We ran r2SCAN+rVV10 on triclinic C₁₈H₁₈ClNOS (#2) and found that its average volume per atom is 10 A^3/atom. When YAg3 (I4/mmm) is calculated with r²SCAN, the average volume per atom is 20 A^3/atom. We ran r²SCAN on rhombohedral La₃Cd₂Sb₃O₁₄ (#166) and found that its average volume per atom is 14 A^3/atom. We ran r2SCAN+U on monoclinic PbMnF₄ (#15) and found that its average volume per atom is 15 A^3/atom. We ran r²SCAN on tetragonal K₆(SeO₅)(SeO₄) (#92) and found that its average volume per atom is 17 A^3/atom. We ran r²SCAN on Ca3CoN3 (Cmcm) and found that its average volume per atom is 15 A^3/atom. We ran r²SCAN on Sr2MgAg7 (P-4m2) and found that its average volume per atom is 23 A^3/atom. We ran r2SCAN+rVV10 on monoclinic Sc₆Bi₃Sb₂Te (#12) and found that its average volume per atom is 26 A^3/atom. When Cs2AuF (Pnma) is calculated with r2SCAN+rVV10, the average volume per atom is 34 A^3/atom. We ran r²SCAN on tetragonal Sc₂AuAlC (#123) and found that its average volume per atom is 16 A^3/atom. When tetragonal Fe₂NbGa (#123) is calculated with r²SCAN, the average volume per atom is 14 A^3/atom. When monoclinic CsSnBrF₂ (#8) is calculated with r2SCAN+rVV10, the average volume per atom is 27 A^3/atom. When rhombohedral Pb₃Si₂O₇ (#167) is calculated with r²SCAN, the average volume per atom is 16 A^3/atom. In experiments on it, the volume is 15.90 Å³/atom (diffraction). When tetragonal KMnIrP₂ (#119) is calculated with r²SCAN, the average volume per atom is 20 A^3/atom. We ran r²SCAN on Sc2BC2 (I4/mmm) and found that its average volume per atom is 12 A^3/atom. When tetragonal Sr₂MgIn₃Al₄ (#115) is calculated with r²SCAN, the average volume per atom is 25 A^3/atom.